DFT results

crystal	symmetry	functional	remark	computed band-gap energy [eV]	measured
CsBrF4 (cesium tetrafluoridobromate(III))	Immm, No. 71	GW (G0W0 from r2SCAN)	-	7.53	-
C11H17ClPd	P-1, No. 2	hybrid DFT (HSE06)	-	4.24	-
pyrite-type manganese disulphide	-	hybrid DFT (HSE06)	-	2.21	band gap 2.0 eV (approximate value quoted from Zhou et al.)
Pm3Sm5N8	R-3m, No. 166	hybrid DFT (HSE06)	4f levels left out	0.64	-
Ba2AuIn2	C2/m	DFT (r2SCAN)	-	0.00	-
Sr2Ir3Sb4	Fmmm, No. 69	DFT (r2SCAN)	-	0.00	-
MnZrO3	R3c, No. 161	hybrid DFT (HSE06)	-	4.59	-
SrMgRu2Ge2	P4mm, No. 99	hybrid DFT (HSE06)	-	0.00	-
Ba2PdAu6Si	R-3m	hybrid DFT (HSE06)	-	0.00	-
Cs4SrNp3O12	Im-3m, No. 229	hybrid DFT (HSE06)	-	3.27	-
Ca(HF)(AsF6)2	P21/c, No. 14	hybrid DFT (HSE06)	-	8.05	-
KLiSnSe2	C2/m, No. 12	hybrid DFT (HSE06)	-	1.62	-
Y3RuO6	R-3, No. 148	hybrid DFT (HSE06)	-	2.17	-
Na2BaCd2Sn2	R-3m	hybrid DFT (HSE06)	-	0.00	-
Pb2AuI7	P-1, No. 2	hybrid DFT (HSE06)	-	1.42	-
Ba2LaCu2TaO8	P4/mmm, No. 123	hybrid DFT (HSE06)	-	2.65	-
La3Ni2Si4	C2/m	DFT (r2SCAN)	-	0.00	-
Pa(BH4)3	Fm-3c	hybrid DFT (HSE06)	-	1.03	-
InTiSe2	P-6m2, No. 187	DFT (r2SCAN)	-	0.00	-
RbCrP2O5S2	C2, No. 5	hybrid DFT (HSE06)	-	3.92	-
YbCoH3	Pm-3m, No. 221	hybrid DFT (HSE06)	-	2.69	-
NaCa2ScTe4	P2/m	hybrid DFT (HSE06)	-	1.20	-
ThFe2SiC	Cmcm	hybrid DFT (HSE06)	-	0.00	-
LiTl(NO3)2	C2/c, No. 15	hybrid DFT (HSE06)	-	4.72	-
Mo5Al22	Fdd2, No. 43	DFT (r2SCAN)	-	0.00	-
FeP2TeO8	P-1	hybrid DFT (HSE06)	-	3.10	-
RuIrF6	P312, No. 149	hybrid DFT (HSE06)	-	2.42	-
ZrTi2Rh4As4	Pm, No. 6	hybrid DFT (HSE06)	-	0.00	-
C18H14BrNO	P21, No. 4	hybrid DFT (HSE06)	-	2.47	-
Li2Mg3MnO6	C2/m, No. 12	hybrid DFT (HSE06)	-	3.28	-
K3Y2NpS6	C2/m, No. 12	r2SCAN+rVV10	-	1.05	-
Ce2SeCl2	R-3m, No. 166	hybrid DFT (HSE06)	-	0.00	-